* monoclinic GaAl₅P₃Sb₃ in Cm, -2% [010] uniaxial strain: PET-OMat-S (machine-learned potential) strain-induced change in total energy 2.570 meV/atom, σ_uniaxial (tensile > 0) -1.662 GPa
* tetragonal TaNbCN in P4/mmm: PET-MAD-S 1.6 (machine-learned potential) formation energy from the elements -0.90 eV/atom
* monoclinic CsSc₃Au₂Te₆ in C2/m, -0.75% [010] uniaxial strain: DFT-LDA largest Sc–ligand distance in the first coordination shell 2.932 Å, avg. transverse strain ε_T 0.170 %
* CdI2-type tin diselenide: HSE06 hybrid DFT theoretical electronic band gap 0.98 eV; vs observed: band gap 1.0 eV
* monoclinic Cu₄ClI₃ in Cm: DFT (PBEsol) theoretical electronic band gap 0.77 eV
* TiPtAl2 in Fm-3m, +0.5% uniaxial strain along [110]: CHGNet 0.3.0 (machine-learned potential) strain-induced change in total energy -1.575 meV/atom, σ_uniaxial (tensile > 0) -1.509 GPa
* monoclinic Sc₃CoBC₃ in Cm: PET-OMat-S (machine-learned potential) formation energy from the elements -0.49 eV/atom
* rhombohedral ScBiFe₂O₆ in R3: DFT (PBE) (remark: not the ground state) a 5.448 Å, cell parameter along the c axis 14.37 Å, mass per unit volume 6.226 g cm⁻³, average nearest-neighbor distance 2.002 Å
* LaLuY2O6 in P3m1, -1.5% biaxial strain in the (0001) plane: HSE06@PBE theoretical minimum direct energy gap 6.209 eV
* bcc tantalum: DFT (PBEsol) C44 83.61 GPa, ν_H 0.344, longitudinal sound speed in the polycrystalline material 4.247 km s⁻¹, transverse wave speed c_T in a polycrystalline solid 2.074 km s⁻¹, Debye temperature derived from elastic moduli 266.2 K; vs observed: C44 82.5 GPa (at 25 °C, by ultrasonic pulse superposition, on a single crystal), Poisson's ratio 0.35 (bcc, soft annealed), longitudinal speed of sound 4.16 km/s, transverse speed of sound 2036 m/s (293 K), Debye temperature 240 K (low-temperature value)
* rock-salt scandium nitride in Fm3̄m, -2.4% [110] uniaxial strain: SevenNet-l3i5 (machine-learned potential) strain-induced change in total energy 7.439 meV/atom, σ_uniaxial (tensile > 0) -8.774 GPa
* rhombohedral CaCdC₂O₆ in R3̄: PET-MAD-S 1.6 (machine-learned potential) volume 11.9 Å^3/atom
* molybdenum diselenide, isolated sheet, strained +3% along both in-plane axes: GFN1-xTB (tight binding) strain-induced change in total energy 16.66 meV/atom, average in-plane stress (tensile positive) 2.583 N/m
* hcp nickel, +1.5% isotropic strain within the (0001) plane: DFT (PBE) magnetization M 0.65 Bohr magnetons per atom; vs observed: unstrained Ni (Fm-3m): saturation moment per atom 0.6 μB (bulk)
* Mn3Co3Pt2 in P4mm, +1% biaxial strain in the (001) plane: rVV10 (remark: not the ground state) density of states within about 0.2 eV of the Fermi energy 1.141 states/eV per atom, spin polarisation in the vicinity of the Fermi level -32.61 %, max. atomic spin moment m_s 3.399 μB
* rhombohedral NbSiCSn in R3m: rev-vdW-DF2 density of states within about 0.2 eV of the Fermi energy 0.699 states/eV per atom